Computed values

| compound | space group | expt. | method | average volume per atom [Å³ per atom] |
|---|---|---|---|---|
| InP2Se6Tl | P-1 | volume 26.06 Å³/atom (175 K, diffraction) | r2SCAN | 28 |